{"compound": "defect chalcopyrite CdAl2Te4", "space_group": "I-4", "system": "+2% uniaxial strain along [100], other dimensions held", "method": "DFT (PBE)", "E_strained − E_unstrained [meV per atom]": 1.617, "σ_uniaxial (tensile > 0) [GPa]": 0.758}
{"compound": "Cs3K3O2Br2", "space_group": "Fmmm", "method": "DFT (PBE)", "volumetric mass density [g/cm³]": 3.338, "average nearest-neighbor distance [Å]": 2.983, "lattice parameter a [Å]": 10.54, "unit-cell parameter b [Å]": 11.25, "c-axis length [Å]": 11.87, "average of the 2 shortest interatomic distances from the K site [Å]": 2.653}
{"compound": "InSc₂Y₃P₆", "space_group": "No. 156", "method": "r2SCAN+SOC", "density of states within about 0.4 eV of the Fermi energy [states/eV per atom]": 0.116}
{"compound": "InAlO3", "space_group": "R32", "system": "-0.75% biaxial strain in the (11-20) plane", "method": "HSE06@PBE", "calculated min. direct gap [eV]": 4.254}
{"compound": "GdYP2", "space_group": "R-3m", "method": "PET-OMat-S (machine-learned potential)", "volume per atom [Å³ per atom]": 23}
{"compound": "Ga₂Sc₂YN₅", "space_group": "No. 44", "system": "-0.8% uniaxial deformation along [001]", "method": "DFT (r2SCAN)", "directional harmonic mean hole mass ⟨1/m_h*⟩⁻¹ [m₀]": 0.437, "E_strained − E_unstrained [meV per atom]": 0.734, "σ_uniaxial (tensile > 0) [GPa]": -2.652}
{"compound": "CsCl-type AlCo", "method": "WC", "density of states within about 0.2 eV of the Fermi energy [states/eV per atom]": 0.409, "Fermi velocity averaged over the Fermi surface [10⁵ m/s]": 2.908}
{"compound": "WNbO₄", "space_group": "No. 65", "method": "TPSS", "density of states within about 0.2 eV of the Fermi energy [states/eV per atom]": 0.458}
{"compound": "TaZr₂HfN₄", "space_group": "No. 156", "system": "-1% equibiaxial strain in (0001)", "method": "DFT (PBE)", "density of states within about 0.4 eV of the Fermi energy [states/eV per atom]": 0.330, "E_strained − E_unstrained [meV per atom]": 4.363, "average of the two in-plane principal stresses (tension taken as positive) [GPa]": -5.948}
{"compound": "IrTe₂", "space_group": "No. 58", "method": "PET-OMat-S (machine-learned potential)", "lowest optical phonon frequency at Γ (imaginary shown as negative) [cm⁻¹]": 63.30}
{"compound": "Al₂In₂ScYN₆", "space_group": "No. 156", "system": "+1% uniaxial deformation along [0001]", "method": "DFT (PBEsol)", "lattice parameter a [Å]": 3.171, "c-axis length [Å]": 15.56, "volumetric mass density [g/cm³]": 6.149, "average nearest-neighbor distance [Å]": 2.207, "shortest center-to-vertex distance in the Y coordination polyhedron [Å]": 2.326, "d_max from Y to its first coordination shell [Å]": 2.334}
{"compound": "alpha-Li₃N", "experiment": "volume 11.36 Å³/atom (diffraction)", "method": "PET-MAD-S 1.6 (machine-learned potential)", "volume per atom [Å³ per atom]": 11}
{"compound": "HfWO5", "space_group": "Pm", "system": "-1.5% biaxial strain in the (100) plane", "method": "DFT (PBE)", "lattice parameter a [Å]": 3.939, "unit-cell parameter b [Å]": 3.768, "c-axis length [Å]": 6.558, "volumetric mass density [g/cm³]": 7.628, "average nearest-neighbor distance [Å]": 1.897, "shortest center-to-vertex distance in the O coordination polyhedron [Å]": 1.802}
{"compound": "Cs2LiLuCl6", "space_group": "R-3m", "system": "+2.4% uniaxial strain along [11-20]", "method": "DFT-LDA", "calculated band gap [eV]": 5.0}
{"compound": "Ti₂PbSrO₆", "space_group": "No. 123", "system": "+1.5% equibiaxial strain in (001)", "method": "revTPSS", "remark": "doubtful", "directional harmonic mean hole mass ⟨1/m_h*⟩⁻¹ [m₀]": 1.607}
{"compound": "CuAu-type PtNi", "experiment": "PtNi (disordered, Fm-3m): saturation moment per atom 0.25 μB (disordered, vibrating sample magnetometer)", "method": "DFT-LDA", "net magnetization [μB/atom]": 0.0}
{"compound": "ordered ZnS₀.₅Se₀.₅", "space_group": "No. 115", "system": "+2% equibiaxial strain in (001)", "method": "CHGNet 0.3.0 (machine-learned potential)", "E_strained − E_unstrained [meV per atom]": 2.238, "average of the two in-plane principal stresses (tension taken as positive) [GPa]": 0.913}
{"compound": "Al6P2AsSb3", "space_group": "Pmm2", "method": "PET-OMAD-S (machine-learned potential)", "lowest optical phonon frequency at Γ (imaginary shown as negative) [cm⁻¹]": 49.77}
{"compound": "ordered Sc₀.₈In₀.₂N", "space_group": "No. 71", "system": "-0.75% equibiaxial strain in (100)", "method": "DFT (PBEsol)", "lattice parameter a [Å]": 3.210, "unit-cell parameter b [Å]": 4.478, "c-axis length [Å]": 15.79, "volumetric mass density [g/cm³]": 5.335, "average nearest-neighbor distance [Å]": 2.216, "shortest center-to-vertex distance in the N coordination polyhedron [Å]": 2.193}
{"compound": "GeCTe₄", "space_group": "No. 9", "method": "DFT (PBE)", "directional harmonic mean hole mass ⟨1/m_h*⟩⁻¹ [m₀]": 0.327}
{"compound": "CrVSe₂", "space_group": "No. 12", "system": "+2% equibiaxial strain in (001)", "method": "SevenNet-l3i5 (machine-learned potential)", "remark": "doubtful", "E_strained − E_unstrained [meV per atom]": 6.855, "average of the two in-plane principal stresses (tension taken as positive) [GPa]": 3.030}
{"compound": "Nb₂TaN₃", "space_group": "No. 38", "system": "+4.5% uniaxial deformation along [010]", "method": "DFT (PBEsol)", "d_max from N to its first coordination shell [Å]": 2.253, "mean lateral strain ε_lat [%]": -0.979}
{"compound": "Os₂CsO₆", "space_group": "No. 227", "system": "at 12 GPa", "method": "DFT (PBE)", "density of states within about 0.4 eV of the Fermi energy [states/eV per atom]": 0.557}
{"compound": "ScLuO3", "space_group": "P3m1", "system": "on the lattice of AlLuO3", "method": "hybrid DFT (HSE06)", "calculated band gap [eV]": 5.8}
{"compound": "FeB-type YCu", "space_group": "Pnma", "experiment": "YCu (Pm-3m): formation enthalpy -39 kJ/mol", "method": "MACE-MPA-0 (machine-learned potential)", "ΔE_f [eV per atom]": -0.3}
{"compound": "ordered InSb₀.₂As₀.₈", "space_group": "No. 119", "method": "DFT (r2SCAN)", "ΔE_f [eV per atom]": -0.3}
{"compound": "CrIn₂O₆", "space_group": "No. 162", "system": "-3% uniaxial deformation along [0001]", "method": "MACE-MPA-0+D3(BJ) (machine-learned potential)", "volume per atom [Å³ per atom]": 12}
{"compound": "ordered Hg₀.₂₅Zn₀.₇₅Te", "space_group": "No. 38", "system": "-3% uniaxial deformation along [010]", "method": "DFT-LDA", "calculated min. direct gap [eV]": 0.704}
{"compound": "CrV₂WN₄", "space_group": "No. 164", "method": "SevenNet-0 (machine-learned potential)", "lowest optical phonon frequency at Γ (imaginary shown as negative) [cm⁻¹]": -91.85}
{"compound": "PbSi₃C₃Sn", "space_group": "No. 156", "method": "rVV10", "density of states within about 0.2 eV of the Fermi energy [states/eV per atom]": 0.217}
{"compound": "CuRbO", "space_group": "No. 139", "experiment": "a = 9.541, c = 5.812 Å (diffraction)", "method": "DFT (PBEsol)", "volumetric mass density [g/cm³]": 4.317, "average nearest-neighbor distance [Å]": 2.148, "lattice parameter a [Å]": 9.381, "c-axis length [Å]": 5.770, "average of the 4 shortest interatomic distances from the Rb site [Å]": 2.854}
{"compound": "Zn₂CdS₃", "space_group": "No. 156", "method": "revPBE+D3(BJ)", "electron band mass [m₀]": 0.17}